Computed values

Q: What does SevenNet-0 (machine-learned potential) give for gold in Fm-3m, No. 225?
A: The mean atomic volume is 18.1 A^3/atom.
In the lab, Au (Fm-3m) shows a volume of 16.96 Å³/atom (diffraction).

Q: What does PBEsol give for ordered Ge2.5Si0.5C in R3m, No. 160?
A: The mean atomic volume is 16.6 A^3/atom.

Q: What does LDA give for Ag3PtSn4 in P2/m, No. 10?
A: The mean atomic volume is 21.5 A^3/atom.

Q: What does PET-OMAD-S (machine-learned potential) give for LaY in R3m?
A: The mean atomic volume is 32.6 A^3/atom.

Task: estimate the PBE result for HoNiSbSn3 in Cmmm, No. 65.
Answer: mean atomic volume 23.7 A^3/atom

Q: What does PBE give for L12 In3Y?
A: The mean atomic volume is 25.3 A^3/atom.
Measurements on it find a volume of 24.33 Å³/atom (diffraction).

Q: What does r2SCAN give for PbSi2CGe2 in Cm?
A: The mean atomic volume is 19.6 A^3/atom.

Task: estimate the r2SCAN result for ordered Ge0.125Si0.875 in Pm, No. 6 (+2.4% [001] uniaxial strain).
Answer: mean atomic volume 20.7 A^3/atom

Q: What does PBEsol give for GeSi5 in P3m1, No. 156 (P = 3 GPa)?
A: The mean atomic volume is 19.9 A^3/atom.

Task: estimate the PET-OMat-S (machine-learned potential) result for ordered In0.5Ga0.5Te in R-3m, No. 166.
Answer: mean atomic volume 28.8 A^3/atom

Task: estimate the PBE result for Al3Mn4Nd2 in Cmce, No. 64.
Answer: mean atomic volume 18.5 A^3/atom

Task: estimate the r2SCAN result for PbSeTeZn in P3m1, No. 156.
Answer: mean atomic volume 33.7 A^3/atom